Compound & Symmetry & System & Theory & Remark & Result & measured \\
\hline
cubic BaSrTi$_2$O$_6$ & #225 & - & MACE-MPA-0+D3(BJ) (machine-learned potential) & - & lowest Γ-point phonon frequency excluding acoustic modes (imaginary reported as negative) -139.3 1/cm & - \\
rock-salt ZrN & #225 & (001) in-plane biaxial strain of +2.4% & PBEsol & without LO-TO splitting & highest-frequency Γ mode without LO–TO splitting 516 1/cm & - \\
LuOI & P4/nmm & +2% biaxial strain in the (001) plane & PBE+D3(BJ) & doubtful & elastic strain energy 8.370 meV per atom & - \\
tetragonal AlGaN$_2$ & #123 & +1% [110] uniaxial strain & PBEsol & - & ε(0) 31.9 & - \\
WHfS$_4$ & - & nanosheet, keeping the WMoS$_4$ lattice & WC & - & electronic density of states near the Fermi level (within about 0.2 eV) 0.457 states/eV per atom & - \\
rhombohedral Si$_5$C$_3$Ge$_2$ & #160 & (0001) in-plane biaxial strain of +1% & PBE & - & cell parameter a 3.320 Å; length of lattice vector c 44.33 Å; calculated density 3.788 g/cc; average nearest-neighbour interatomic distance 2.005 Å; shortest bond length from C to its first coordination sphere 1.897 Å; longest C–X distance (X = first-shell neighbor) 1.998 Å & - \\
monoclinic Ti$_2$CN & #12 & R$\bar{3}$m ordering & PBEsol & - & calculated E$_g$ 0.00 eV & - \\
VS2 & P-3m1 & - & PBE+D3(BJ) & - & calculated density 3.982 g/cc; average nearest-neighbour interatomic distance 2.332 Å; cell parameter a 3.139 Å; length of lattice vector c 5.623 Å; average nearest-neighbor distance at the 6-coordinate V site 2.332 Å & a = 3.22 Å \\
hexagonal HfZrNi$_6$ & #187 & biaxially strained by -1.5% in the (10$\bar{1}$0) plane, cell otherwise fixed & vdW-DF-C09 & - & electronic density of states near the Fermi level (within about 0.2 eV) 0.239 states/eV per atom & - \\
monoclinic HfTi$_3$O$_8$ & #12 & - & PBEsol & - & mean atomic volume 10.8 Å3/atom & - \\
ZnSe & - & (001) in-plane biaxial strain of -0.5% & GW (G₀W₀@PBEsol) & - & calculated lowest direct band-gap energy E$_{dir}$ 2.067 eV & unstrained ZnSe (cubic, F-43m): band gap = 2.67 eV (300 K) \\
rhombohedral Hf$_2$ZrTi$_2$N$_5$ & #160 & (0001) in-plane biaxial strain of +1.5% & r²SCAN & - & electronic density of states near the Fermi level (within about 0.2 eV) 0.331 states/eV per atom & - \\